Computed values

zinc-blende gallium arsenide in F$\bar{4}$3m | DFT (PBE) | compressional wave velocity v$_{p}$: 4.77 km s⁻¹ | v$_{T}$: 2.83 km s⁻¹ | Debye temperature (Θ$_{D}$): 323 K [lab value: longitudinal speed of sound = 5.24 km/s, transverse speed of sound = 3.35 km/s (single crystal, 300 K, piezoelectrically active shear mode), Debye temperature = 356 K (210 K, calorimetric)]
F$_{12}$H$_{24}$N$_{6}$O$_{12}$S$_{3}$Sb$_{4}$ in P3 | r2SCAN+D3 | high-frequency dielectric constant ε$_{∞}$: 2.55
SrMgF4 in P21 | MS2 | formation energy from the elements: -3.71 eV per atom
half-Heusler BiLuPt in F$\bar{4}$3m | vdW-DF3-opt2 | formation energy from the elements: -0.96 eV per atom
Cu$_{2}$ZnSnS$_{4}$ (CZTS) in I$\bar{4}$ | DFT (PBE) | formation energy from the elements: -0.46 eV per atom [lab value: formation enthalpy = -467.6 kJ/mol, or -0.6058 eV/atom]
Fe2P-type Pt2Ge in P-62m | RPBE | formation energy from the elements: -0.34 eV per atom
ClO$_{3}$PbV in Pnma, after r2SCAN+rVV10 structural relaxation | HSE06 hybrid DFT | calculated minimum direct band gap: 3.30 eV [lab value: band gap = 2.25 eV (powder, diffuse reflectance)]
K$_{2}$Mg(CO$_{3}$)$_{2}$ (potassium magnesium carbonate) in R$\bar{3}$m | r2SCAN, at 300 K with vibrations | cell volume per atom: 12.3 Å^3/atom
Br$_{6}$TeTl$_{2}$ in P4/mnc, after r2SCAN+rVV10 structural relaxation | G0W0 from r2SCAN, plus r2SCAN's shift by spin-orbit coupling | calculated minimum direct band gap: 3.26 eV [lab value: optical gap = 2.06 eV (optical)]
hexagonal close-packed lutetium | r2SCAN meta-GGA | spin magnetic moment of Lu: 0.32 μ_B
columbite-(Mn) (manganese niobate) | BLYP | ε(0): 30.2 [lab value: static permittivity = 20.9 (ceramic, at 6.8 GHz)]
cubic uranium nitride | vdW-DF3-opt2 | formation energy from the elements: -1.49 eV per atom [lab value: formation enthalpy = -294.6 kJ/mol (298 K)]
spinel ZnCr2S4 in Fd-3m | optB88-vdW (remark: in its own antiferromagnetic order) | total magnetic moment per atom: 0.00 μB per atom [lab value: saturation moment per atom = 0.8571 μB (single crystal, in a saturating field, 1.5 K, pulsed-field magnetisation)]
EuP2Zn2 in No. 164 | vdW-DF3-opt2 | cell parameter a: 4.055 Å | c-axis length: 6.786 Å [lab value: a = 4.087 Å (trigonal CaAl2Si2-type, experimental lattice parameter from earlier work)]
CeP$_{2}$S$_{7}$Tl$_{2}$ in P2$_{1}$/c | OFR2 | formation energy from the elements: -0.81 eV per atom
fluorite-type lanthanum dihydride in Fm$\bar{3}$m | PET-OMat (a learned potential that was trained on PBE), at its own relaxed structure and not DFT's | formation energy from the elements: -0.63 eV per atom [lab value: formation enthalpy = -48.3 kcal/mol (298 K)]
pyrite-type silicon diphosphide in Pa$\bar{3}$ | HSEsol | cell parameter a: 5.663 Å [lab value: a = 5.704 Å (cubic pyrite-type, powder X-ray diffraction)]
Ba2BiFeS5 in Pnma | HSEsol | spin magnetic moment of Fe: 3.62 μ_B [lab value: ordered moment = 3.78 μB (orthorhombic Pnma, for Fe, neutron powder diffraction)]
Cs$_{3}$Cu$_{2}$I$_{5}$ in Pnma | r2SCANh | calculated minimum direct band gap: 3.66 eV [lab value: band gap = 3.8 eV (single crystal)]
diamond-cubic germanium in Fd$\bar{3}$m | r2SCAN+D3 | cell parameter a: 5.648 Å [lab value: a = 5.646 Å (diamond, 300 K)]
o-lithium borohydride | r2SCAN0 | formation energy from the elements: -0.39 eV per atom [lab value: formation enthalpy = -190.8 kJ/mol (298 K)]
Li3NiCoMnO6 in C2 | revPBE (remark: the highest polar mode's) | TO phonon frequency at Γ: 554 cm^-1
AgBiP$_{2}$Se$_{6}$ in R$\bar{3}$ | OFR2 | formation energy from the elements: -0.19 eV per atom
KS$_{8}$Sb$_{5}$ in Pc | MS2 | calculated minimum direct band gap: 1.75 eV [lab value: optical gap = 1.82 eV (crystalline)]
CrSb$_{2}$ (chromium diantimonide) in Pnnm | PBE+U | spin magnetic moment of Cr: 3.82 μ_B [lab value: ordered moment = 1.94 μB (marcasite/loellingite type, for Cr, 4 K, neutron diffraction)]
corundum-type Ti2O3 in R-3c | rev-vdW-DF2 | cell volume per atom: 10.3 Å^3/atom [lab value: volume = 10.44 Å³/atom (diffraction)]
LiInS$_{2}$ (lithium thioindate) in Pna2$_{1}$ | SCAN | cell parameter a: 6.913 Å | unit cell dimension b: 8.061 Å | c-axis length: 6.513 Å [lab value: a = 6.874, b = 8.033, c = 6.462 Å (orthorhombic wurtzite-type (beta-NaFeO2 type), Pna21 setting, X-ray diffraction, on the paper's own axes)]
SmCrO$_{3}$ (samarium chromite) in Pnma | r2SCAN meta-GGA (remark: 4f moments left out) | spin magnetic moment of Cr: 2.34 μ_B
sphalerite-type cadmium selenide | revPBE+D3 | cell volume per atom: 28.2 Å^3/atom [lab value: CdSe (P63mc): volume = 28.05 Å³/atom (diffraction)]
triclinic CuWO4 in P-1 | DFT-LDA | bulk modulus: 133 GPa [lab value: bulk modulus = 139 GPa]
matlockite-type strontium fluorochloride in P4/nmm | rev-vdW-DF2 | C$_{33}$: 76.2 GPa | C$_{44}$: 28.6 GPa | C$_{66}$: 31.5 GPa [lab value: C33 = 76.8 GPa (ultrasonic and Brillouin scattering), C44 = 28.7 GPa (ultrasonic and Brillouin scattering), C66 = 31.5 GPa (ultrasonic and Brillouin scattering)]
aragonite-type lead carbonate | HSE06 hybrid DFT | cell volume per atom: 13.7 Å^3/atom [lab value: volume = 13.50 Å³/atom (diffraction)]